Computed values

With hybrid DFT (HSE06), we obtain for PbBeZn2Se4 (space group P3m1) a calculated smallest direct gap of 1.899 eV and a mh* (harmonic average over directions) of 0.446 m0. With HSE06+D3, we obtain for C18H4Cl4As4S4 (space group P-1) (remark: doubtful: the cells may differ in a second way, such as a distortion that only some of them made, so their differences needn't come from the stated change) a calculated smallest direct gap of 1.590 eV. Calculations on MoSe2 (molybdenum(IV) selenide) (space group P-6m2, No. 187) with HSE06+D3 yield a calculated smallest direct gap of 2.006 eV and an optical transition energy (median) of 4.829 eV. As measured, MoSe2 (P63/mmc) has a smallest direct gap of 1.55 eV (single crystal, 300 K, A exciton transition energy, exciton binding not added, piezoreflectance). Calculations on SrCuSF (space group P4/nmm, No. 129) with CAM-B3LYP yield a calculated smallest direct gap of 5.752 eV. In the lab, it shows a band gap of 3.1 eV. Calculations on C20H8S2 (space group P21/c) (at 1.5 GPa) with rVV10 yield a calculated smallest direct gap of 1.750 eV. With PBEsol+U, we obtain for Sc2VPO8 (space group I-4m2, No. 119) (at 1.5 GPa) a calculated smallest direct gap of 3.072 eV. Experiment gives ScV0.5P0.5O4 (alloy, I41/amd) at ambient pressure a band gap of 3.46 eV (295 K, diffuse reflectance). Calculations on CsCuBr3 (space group I4/mmm) with r2SCAN0 (remark: doubtful) yield a calculated smallest direct gap of 1.287 eV. Calculations on the cesium sodium lanthanum fluoride Cs2NaLaF6 (space group I4/m, No. 87) with DFT (r2SCAN) yield a calculated smallest direct gap of 7.754 eV. With DSH, we obtain for C5H4Br2OS2 (space group C2/c, No. 15) (at 1 GPa) a calculated smallest direct gap of 4.466 eV. Calculations on GeI4 (tetraiodogermane) (space group I-42m, No. 121) (at 6 GPa) with HSE06+D3 yield a calculated smallest direct gap of 2.114 eV and a mh* (harmonic average over directions) of 0.412 m0. Calculations on Cu2BiAlSe4 (space group I-42m) with hybrid DFT (HSE06) yield a calculated smallest direct gap of 1.495 eV. With hybrid DFT (HSE06), we obtain for BeCdGeO4 (space group I-4, No. 82) a calculated smallest direct gap of 4.456 eV, a mh* (harmonic average over directions) of 1.735 m0, a GH of 51.60 GPa, a Young's modulus (Voigt–Reuss–Hill average) of 133.7 GPa, a C11 of 198.6 GPa and a C12 of 98.77 GPa. Calculations on the barium strontium aluminum sulfide BaSrAl4S8 (space group C222, No. 21) with hybrid DFT (HSE06) yield a calculated smallest direct gap of 4.908 eV. With hybrid DFT (HSE06), we obtain for PbGe4O9 (space group C2) (+1.2% uniaxial strain along [100]) a calculated smallest direct gap of 5.407 eV. Calculations on Cd4SSe2Te (space group I-42m, No. 121) with hybrid DFT (HSE06) yield a calculated smallest direct gap of 1.526 eV and a mh* (harmonic average over directions) of 0.307 m0. With GW (G0W0@r2SCAN), we obtain for cotunnite (lead dichloride) (space group Pnma, No. 62) a calculated smallest direct gap of 5.464 eV. In the lab, PbCl2 (Pnma) shows a band gap of 4.86 eV (probably a direct gap, at an unstated temperature, from optical spectra, on microcrystals embedded in NaCl). Calculations on CeNiPb intermetallic (space group P63/mmc, No. 194) with TASK (remark: doubtful: the gap is so narrow that the bands may be crossed or inverted) yield a calculated smallest direct gap of 0.177 eV. Calculations on Na2PdI6 (space group R-3) with HSE06+D3(BJ) yield a calculated smallest direct gap of 1.322 eV and a mh* (harmonic average over directions) of 0.466 m0. Calculations on the strontium zirconium palladium oxide Sr2ZrPdO6 (space group Fm-3m, No. 225) with DFT (r2SCAN) yield a calculated smallest direct gap of 1.676 eV. With evGW@r2SCAN, we obtain for tausonite (strontium titanium oxide) (+2.4% biaxial strain in the (111) plane, other dimensions held) a calculated smallest direct gap of 4.380 eV. Experimentally, unstrained SrTiO3 (cubic perovskite, Pm-3m) has a smallest direct gap of 3.77 eV (single crystal, 300 K, spectroscopic ellipsometry). With AM05, we obtain for RbTaP2O8 (space group C2/m, No. 12) (+0.5% uniaxial strain along [001]) a calculated smallest direct gap of 3.529 eV. Calculations on BeZn2Se2Te (space group P3m1, No. 156) (+0.75% biaxial strain in the (10-10) plane) with DFT (LDA) yield a calculated smallest direct gap of 0.413 eV. With evGW0@r2SCAN, we obtain for the lanthanum copper oxide La3CuO6 (space group P2/m, No. 10) a calculated smallest direct gap of 2.982 eV. Calculations on the tantalum rhenium telluride TaReTe4 (space group Pmmn, No. 59) with hybrid DFT (HSE06) yield a calculated smallest direct gap of 1.171 eV.